Calculated properties

Within r2SCAN+U+rVV10, Co2SbBr8 in No. 12 is found to have a volume per atom of 30.6 Å³ per atom.
Measurements on AgMo6Br13 (P-1) find a volume of 26.92 Å³/atom (diffraction). Within r2SCAN+U+rVV10, AgMo6Br13 in No. 2 is found to have a volume per atom of 27.1 Å³ per atom.
Hf2CuSi2 in No. 12 was studied in r2SCAN meta-GGA, where its volume per atom equals 15.8 Å³ per atom.
Sr2Mg4InGe3 in No. 115 was studied in r2SCAN meta-GGA, where its volume per atom equals 24.3 Å³ per atom.
Measurements on C6H4IN3 (Cmce) find a volume of 13.14 Å³/atom (120 K, diffraction). Within r2SCAN+rVV10, C6H4IN3 in No. 64 is found to have a volume per atom of 12.7 Å³ per atom.
Within r2SCAN+rVV10, CdGa2Br6 in No. 15 is found to have a volume per atom of 30.5 Å³ per atom.
YAu6Ga2 in No. 12 was studied in r2SCAN meta-GGA, where its volume per atom equals 19.2 Å³ per atom.
Ba2PuTiO6 in No. 225 was studied in r2SCAN+U, where its volume per atom equals 14.8 Å³ per atom.